With HSE06@PBE, we obtain for a 2D sheet of HfS2 a computed bandgap energy of 2.11 eV. With HSE06@PBE, we obtain for SrSnN2 (P4/nmm) (at 20 GPa) a computed bandgap energy of 2.03 eV. Calculations on monoclinic Ru2RhPt (P2/m, monoclinic) (under an applied pressure of 5 GPa) with PBE yield a mean density of states in a window of roughly ±0.2 eV centred on EF of 1.164 states/eV per atom and an average Fermi velocity of 4.656 10⁵ m/s. Calculations on cubic Mg7Ta (Fm-3m, cubic) with PBE yield an a of 8.769 Å, a density of 3.458 g/cm^3, an average nearest-neighbour interatomic distance of 3.100 Å, a shortest Mg–neighbor distance in the first coordination shell of 3.100 Å and a longest Mg bond length in the first coordination shell of 3.100 Å. With PBEsol, we obtain for rhombohedral BiTe (R-3m, rhombohedral) (ε_biax = +1.5% in the (0001) plane) a mean atomic volume of 31.9 A^3/atom. In the lab, unstrained BiTe (P-3m1) shows a volume of 33.94 Å³/atom (diffraction). With PBE, we obtain for orthorhombic LaYAl2O6 (Imm2, orthorhombic) (ε_biax = +1.5% in the (001) plane) an E(ε) − E(0) of 5.042 meV/atom and a mean in-plane normal stress in the tension-positive convention of 5.136 GPa. With revPBE, we obtain for cubic Laves phase Au2Na a computed bandgap energy of 0.00 eV. With PBEsol, we obtain for cubic perovskite KTaO3 (ε_biax = -2% in the (001) plane) (remark: without LO-TO splitting) a highest-frequency Γ mode without LO–TO splitting of 604 cm⁻¹. In experiments on unstrained KTaO3 (Pm-3m), the highest zone-centre phonon is 546 cm⁻¹ (single crystal, 300 K, hyper-Raman scattering). Calculations on tetragonal BaPb2Sn3O9 (P4/mmm, tetragonal) (ε_biax = +1% in the (001) plane) with PBE yield a mean atomic volume of 14.5 A^3/atom. With SevenNet-0+D3(BJ) (machine-learned potential), we obtain for CrF2 (P21/c) (+2.25% uniaxial strain along [100]) (remark: doubtful: it relaxed to a cell whose proportions differ from the given one's by over 8%) an E(ε) − E(0) of 0.391 meV/atom and a uniaxial stress (tension positive) of 0.419 GPa. Calculations on orthorhombic Ti2GeO6 (C222, orthorhombic) with PBEsol+U yield a mean atomic volume of 19.0 A^3/atom. Calculations on cubic CoFe (Pm-3m, cubic) with revPBE yield a mean atomic volume of 11.8 A^3/atom. Measurements on it find a volume of 11.66 Å³/atom (diffraction). With PBE+SOC, we obtain for B1 LiCl a mean atomic volume of 17.3 A^3/atom. Experiment gives it a volume of 17.00 Å³/atom (diffraction). With BLYP, we obtain for a 2D sheet of Mo3S5Te a computed bandgap energy of 0.61 eV. Calculations on Y2InGa3N6 (P31m) (-3% biaxial strain in the (0001) plane, other dimensions held) with PET-MAD-S 1.6 (machine-learned potential) yield an E(ε) − E(0) of 25.47 meV/atom and a mean in-plane normal stress in the tension-positive convention of -10.17 GPa. Calculations on RhPt (R-3m) (+2.4% shear strain between [1-100] and [11-20]) with PET-OMAD-S (machine-learned potential) yield a lowest zone-center optical phonon frequency (negative if imaginary) of 124.7 cm⁻¹.